- intermetallic ZrPd2Ga [P63/mmc]: MACE-MPA-0 (machine-learned potential) (remark: without LO-TO splitting) top zone-centre optical mode 205 cm⁻¹
- GeNbSi3Ti [C2]: PBEsol (remark: without LO-TO splitting) top zone-centre optical mode 402 cm⁻¹
- wurtzite AlN [P63mc], +0.75% shear strain between [0001] and [1-100]: PBEsol (remark: without LO-TO splitting) top zone-centre optical mode 715 cm⁻¹; vs experimental value: AlN (F-43m): highest zone-centre phonon = 646 cm⁻¹ (film, infrared spectroscopic ellipsometry)
- ZrSSe [P3m1]: rVV10 (remark: without LO-TO splitting) top zone-centre optical mode 316 cm⁻¹
- IrAsTe [Pca21]: PBEsol (remark: without LO-TO splitting) top zone-centre optical mode 257 cm⁻¹
- AsGa5PSb3 [R3m], on the lattice of Al5PAsSb3: PBEsol (remark: without LO-TO splitting) top zone-centre optical mode 336 cm⁻¹
- ScNbB2 [Amm2]: SevenNet-l3i5 (machine-learned potential) (remark: without LO-TO splitting) top zone-centre optical mode 572 cm⁻¹
- Br2H5N [Imm2]: vdW-DF3-opt1 (remark: without LO-TO splitting) top zone-centre optical mode 3160 cm⁻¹
- YLuV2Se8 (yttrium lutetium vanadium selenide) [I-4], +1.5% biaxial strain in the (001) plane: PET-MAD-S 1.6 (machine-learned potential) (remark: without LO-TO splitting) top zone-centre optical mode 335 cm⁻¹
- BaCdO2 (barium cadmium oxide) [P3121]: PBEsol0+SOC (remark: without LO-TO splitting) top zone-centre optical mode 576 cm⁻¹
- KLiZnO2 (potassium lithium zinc oxide) [P3m1]: PBEsol (remark: without LO-TO splitting) top zone-centre optical mode 548 cm⁻¹
- intermetallic Ta3W2Ru [P3m1]: PBEsol (remark: without LO-TO splitting) top zone-centre optical mode 202 cm⁻¹
- intermetallic Li3Al [Fm-3m]: r²SCAN (remark: without LO-TO splitting) top zone-centre optical mode 385 cm⁻¹
- MgS2Te2Zn3 [C2], +1.6% uniaxial strain along [100]: PET-OMat-S (machine-learned potential) (remark: without LO-TO splitting) top zone-centre optical mode 332 cm⁻¹
- LaCuSnS3 (lanthanum copper tin sulfide) [P21/m], +1% biaxial strain in the (001) plane: r²SCAN (remark: doubtful: it relaxed to a cell whose proportions differ from the given one's by over 8%; without LO-TO splitting) top zone-centre optical mode 303 cm⁻¹
- AlB2InP4 [Pm]: r²SCAN (remark: without LO-TO splitting) top zone-centre optical mode 725 cm⁻¹
- InGa3As4 (indium gallium arsenide) [P-4m2]: r²SCAN (remark: without LO-TO splitting) top zone-centre optical mode 268 cm⁻¹
- KGaGeS4 [I-4], on the lattice of KGaSnS4: PBEsol (remark: without LO-TO splitting) top zone-centre optical mode 364 cm⁻¹
- LaLuV2O8 (lanthanum lutetium vanadium oxide) [I-4m2], +0.5% biaxial strain in the (001) plane: PBEsol (remark: without LO-TO splitting) top zone-centre optical mode 893 cm⁻¹
- Be3Zn2O5 (beryllium zinc oxide) [R3m]: PBEsol (remark: without LO-TO splitting) top zone-centre optical mode 1015 cm⁻¹
- Cd2Zn3Te5 [I-4m2]: r²SCAN (remark: without LO-TO splitting) top zone-centre optical mode 189 cm⁻¹
- LaScNi2Sn2 [P-3m1], at 1 GPa: HSE06 (remark: without LO-TO splitting) top zone-centre optical mode 237 cm⁻¹
- intermetallic Pt2CuIn [P4/mmm]: PBEsol (remark: without LO-TO splitting) top zone-centre optical mode 197 cm⁻¹
- Al2As3In3P2 [Imm2]: r²SCAN (remark: without LO-TO splitting) top zone-centre optical mode 397 cm⁻¹